DFT results

Calculations on GeSiO4 (space group P21) with WC yield a calculated E_g (direct) of 4.021 eV.

Calculations on rock salt ZnO with PBE+D3(BJ) (remark: without LO-TO splitting) yield a highest phonon wavenumber at q = 0 (without LO–TO splitting) of 235 cm^-1. Experimentally, ZnO (P63mc) has a highest zone-centre phonon of 552 cm⁻¹ (the silent B1 mode, at 10 K, by inelastic neutron scattering, on a single crystal).

With DFT (LDA), we obtain for SiSn (space group #51) (uniaxially strained by -3% along [010]) (remark: without LO-TO splitting) a highest phonon wavenumber at q = 0 (without LO–TO splitting) of 410 cm^-1.

With SevenNet-l3i5 (machine-learned potential), we obtain for marcasite FeS2 (space group #58) an E_f of -0.54 eV/atom. Experiment gives it a formation enthalpy of -40.5 kcal/mol, or -0.585 eV/atom (marcasite, 298 K).

With PET-MAD-S 1.6 (machine-learned potential), we obtain for Ba4P2FCl (space group #12) a minimum optical phonon frequency ω_min at the Γ point (imaginary modes negative) of -64.14 cm^-1.

Calculations on Nb2CS MAX phase (space group P63/mmc) with LAK (remark: doubtful) yield a DOS near E_F (about ±0.2 eV) of 0.416 states/eV per atom.

With DFT (r2SCAN), we obtain for WMoSeTe2S (space group P3m1) (+1.5% biaxial strain in the (0001) plane) a directional harmonic mean hole mass ⟨1/m_h*⟩⁻¹ of 0.871 mₑ.

Calculations on NiAl3 (space group #12) with DFT (r2SCAN) yield a DOS near E_F (about ±0.2 eV) of 0.443 states/eV per atom.